Formula  Space group  Case  Theory  Remark  Result  observed
Pb5(PO4)3F  P63/m  -  HSE06  -  calculated minimum direct band gap 5.23 eV  -
monoclinic As16CP16Si15Zn16  C2  -  r²SCANh  -  magnetic moment 0.0 μ_B/atom  -
rhombohedral Sb3Sn(0001)  R-3m  -  r²SCAN+rVV10  -  surface energy γ 0.4 J m-2  -
tetragonal SmTe6Tl9(100)  I4/m  -  r²SCAN+rVV10  perhaps lowered by a distortion  surface energy γ 0.3 J m-2  -
rhombohedral Bi6O12Sb(14-50)  R-3  -  PBEsol  -  surface energy γ 0.4 J m-2  -
rhombohedral F3In  R-3c  -  r2SCAN  -  D_calc 4.83 g/cm3; cohesive energy 4.06 eV/atom  density 4.39 g/cm³ (hexagonal, 298 K), cohesive energy 4.31 eV per atom (heats of formation)
monoclinic CdIn4SSb4  Cm  -  the study of doping limits (r²SCAN+rVV10, against HSE06's band edges)  -  p-type dopability limit above the valence band edge -0.06 eV; n-type pinning energy below the CBM -0.30 eV  -
Hg7Cd8AuTe8Se8  P1  -  r²SCAN+rVV10  -  atomic volume 31 Å³ per atom  -
β-GaS  P63/mmc  -  DD-RSH-CAM with spin-orbit coupling  -  calculated electronic band gap 2.8 eV  band gap 2.4 eV (approximate)
hexagonal BiNi2S  P-6m2  -  r2SCAN  -  enthalpy of formation 0.0 eV/atom  -
monoclinic Au2Ca5(312)  C2/c  -  r2SCAN  -  surface energy γ 0.6 J m-2  -
orthorhombic Fe5Ga  Cmmm  -  r2SCAN  -  maximum local moment m_max 2.82 Bohr magnetons; μ_0M 2.11 T; unsigned degree of spin polarisation at E_F 32 %; magnetic energy difference ΔE = E_other − E_FM (lowest-energy other order) 82 meV per magnetic atom  -
orthorhombic H2Mg  Pbca  -  r2SCAN  -  magnetic moment 0.0 μ_B/atom  -
Zn2MnGeO6  R3  -  r²SCAN+U  -  enthalpy of formation -1.8 eV/atom  -
cubic CaSiO3 perovskite  Pm-3m  -  r2SCAN  -  ε_∞ (r2SCAN) 3.55  -
monoclinic Cu3OPSe3  Cm  -  r2SCAN  -  D_calc 5.22 g/cm3; decomposition energy ΔE_d (compound minus competing phases) 122 meV atom⁻¹; cohesive energy 3.60 eV/atom  -
orthorhombic AsMo7Nb8O32  Fmm2  -  r²SCAN+U  -  magnetic moment 0.1 μ_B/atom  -
CaSbS2Br  C2/m  -  r²SCAN+rVV10  -  magnetic moment 0.0 μ_B/atom  -
orthorhombic ordered Ba0.5Sr0.5PbO3  Pmc21  -  r2SCAN  -  enthalpy of formation -1.9 eV/atom  -
monoclinic HgMg7S24Zn16(010)  Pm  -  r2SCAN  -  surface energy γ 0.5 J m-2  -
cubic Hf2MoTl  Fm-3m  -  r2SCAN  -  enthalpy of formation 0.0 eV/atom  -
tetragonal C3TaZr2  I4/mmm  dilute solid solution of nitrogen  r2SCAN  -  heat of solution of nitrogen on the carbon sublattice -2.92 eV; solution energy of N on the C site at saturation 0.19 eV; relaxation volume of N on the C site -1.6 Å3  -
rammelsbergite (As2Ni)  -  -  r2SCAN  -  atomic volume 16 Å³ per atom  volume 16.29 Å³/atom (diffraction)
monoclinic IrZnZr2  P21/m  -  r2SCAN  -  enthalpy of formation -0.7 eV/atom  -
tetragonal N3YZr2(110)  I4/mmm  -  r2SCAN  -  surface energy γ 1.3 J m-2  -
tetragonal BNi2(101)  I4/mcm  nonmagnetic calculation  RPBE  -  work function φ 4.7 eV  -
WMoB  Fmmm  (111) surface  r2SCAN  -  work function φ 4.2 eV  -
orthorhombic ordered Mg0.2Zn0.8S(310)  Cmc21  -  r2SCAN  -  surface energy γ 0.5 J m-2  -
tetragonal CdIn2N4Si  I-42m  -  DD-r²SCANH with spin-orbit coupling  -  offset of the lowest direct gap above the band gap computed with DD-r²SCANH 0.47 eV  -
cubic PdSiSr(110)  P213  -  r2SCAN  -  surface energy γ 1.1 J m-2  -
tetragonal ordered CdSn0.5Ge0.5P2  I-4  -  HSE06  -  magnetic moment 0.0 μ_B/atom  -
GeMgO3 ilmenite  -  -  DD-r²SCANH with spin-orbit coupling  -  calculated electronic band gap 7.6 eV  GeMgO3 (Pbca): optical gap 5.68 eV (polycrystal, 295 K, diffuse reflectance)